## Al2P2SeS5 (space group Cm)
MN15 results
calculated band-gap energy: 3.46 eV

## GeF$_3$ (space group Fm$\bar{3}$m)
DD-RSH-CAM results
calculated band-gap energy: 7.75 eV

## Ba3B2Hf3O12 (space group P-62m)
DFT (r2SCAN) results
calculated band-gap energy: 4.28 eV

## Zn$_2$Ni$_5$FeC$_2$ (space group I4/mmm)
PBEsol+DMFT results
calculated band-gap energy: 0.00 eV

## Al$_5$C$_3$N (space group P6$_3$mc), +3% biaxial strain in the (10-10) plane, other dimensions held
GW (G0W0 from PBEsol) results
calculated band-gap energy: 1.43 eV
measured: unstrained Al5C3N (alloy, P63/mmc): band gap 2.2 eV

## CdAgLiSiSe$_3$Te (space group P1)
HISS+SOC results
calculated band-gap energy: 2.18 eV

## magnesium copper oxide (MgCuO2) (space group No. 67), -3% uniaxial strain along [010]
rev-vdW-DF2 results
calculated band-gap energy: 0.00 eV

## Sc$_3$C$_2$ (space group R$\bar{3}$c)
HISS results
calculated band-gap energy: 0.00 eV

## CaAg2SnSe4 (space group I-4)
hybrid DFT (HSE06) results
calculated band-gap energy: 1.47 eV

## RhAgRb$_2$F$_6$ (space group Fm$\bar{3}$m)
WC results
calculated band-gap energy: 1.29 eV

## LiHTe (space group P2$_1$/m)
hybrid DFT (HSE06) results
calculated band-gap energy: 2.03 eV

## ZnSrC$_2$N$_4$ (space group Cmcm)
DFT (r2SCAN) results
calculated band-gap energy: 3.45 eV

## In$_3$AlP$_3$Sb (space group Pm), -1.2% uniaxial strain along [100]
PBE0 results
calculated band-gap energy: 1.57 eV

## Rh$_9$Ta$_2$Zr (space group P$\bar{3}$m1), -1% uniaxial strain along [11-20]
vdW-DF3-opt2 results
calculated band-gap energy: 0.00 eV

## Ag2ZrP2 (space group P-3m1)
DFT (PBEsol) results
calculated band-gap energy: 0.00 eV

## PbCa$_2$Br$_6$ (space group C2/m), -1.2% biaxial strain in the (001) plane
GW (G0W0 from PBE) results
calculated band-gap energy: 5.01 eV

## AuCs$_3$I$_2$ (space group I4/mmm)
hybrid DFT (HSE06) results
calculated band-gap energy: 3.39 eV

## WCl6 (space group R-3), at 4 GPa
HSE06+D3 results
calculated band-gap energy: 2.36 eV

## NbPt2Al3 (space group P4/mmm)
r2SCAN+SOC results
calculated band-gap energy: 0.00 eV

## stannite ZnCu$_2$SiTe$_4$, -0.75% uniaxial strain along [110]
B3LYP results
calculated band-gap energy: 1.25 eV
measured: unstrained ZnCu2SiTe4 (tetragonal, I-42m): band gap 1.47 eV

## SnCs$_2$Cl$_5$I (space group I4mm)
hybrid DFT (HSE06) results
calculated band-gap energy: 2.94 eV

## ZrNb2C2 (space group R-3m), on the lattice of TaNb2C2
DFT (PBEsol) results
calculated band-gap energy: 0.00 eV

## NbZr2CN2 (space group I4mm)
rMS-RPBEl results
calculated band-gap energy: 0.00 eV

## GaInSSe$_2$ (space group Cc)
DFT-LDA results
calculated band-gap energy: 1.37 eV

## AgLa$_2$Si (space group Pmmm)
WC results
calculated band-gap energy: 0.00 eV

## Ga$_3$P$_2$Sb (space group I$\bar{4}$m2)
mBJ results
calculated band-gap energy: 1.27 eV
measured: Ga3P2Sb (alloy, F-43m): band gap 1.65 eV (film)

## PbTe (space group P4$_2$/mnm), on the lattice of HgTe
hybrid DFT (HSE06) results
calculated band-gap energy: 0.00 eV
measured: unstrained PbTe (phase not stated): band gap 0.29 eV (298 K, direct, at L, optical absorption)

## ordered Mg$_{0.5}$Zn$_{0.5}$Te (space group Pmn2$_1$)
TASK results
calculated band-gap energy: 3.15 eV

## CdO (space group P6$_3$mc)
hybrid DFT (HSE06) results
calculated band-gap energy: 1.03 eV
measured: CdO (Fm-3m): optical gap 2.1 eV (mostly optical values, may exceed electronic gap)

## TiSnO$_3$ (space group P2$_1$/m)
r2SCAN+rVV10 results
calculated band-gap energy: 2.33 eV
measured: TiSnO3 (R-3): band gap 1.82 eV (powder, diffuse reflectance)

## PtAlS$_2$ (space group R$\bar{3}$m)
OFR2 results
calculated band-gap energy: 0.00 eV

## K2Mg2AsBi (space group P4mm)
DFT (PBEsol) results
calculated band-gap energy: 0.60 eV